Calculated properties

Formula & Space group & System & experiment & Method & Volume [Å^3/atom] \\
\hline
ThCu2P2 & P-3m1 & - & volume 18.18 Å³/atom (diffraction) & DFT (r2SCAN) & 18.1 \\
In4SiS3 & Fmmm, orthorhombic & - & - & DFT (PBEsol) & 21.3 \\
Ti3Co2Cu & P4/mmm, tetragonal & - & - & DFT (PBEsol) & 13.0 \\
V2OH2F2 & C2/c, monoclinic & - & - & MACE-MPA-0 (machine-learned potential) & 12.3 \\
C12H10Cl2ZnN2O4 & P-1, triclinic & -3% [100] uniaxial strain & - & HSE06+D3 & 10.3 \\
tetragonal SrSnO3 & I4/mcm & - & SrSnO3 (Pnma): volume 13.07 Å³/atom (diffraction) & DFT (r2SCAN) & 13.3 \\
InGaAl2BSb5 & Cm, monoclinic & - & - & hybrid DFT (HSE06) & 27.7 \\
YSc2Ge4 & Immm, orthorhombic & - & - & DFT (PBEsol) & 19.4 \\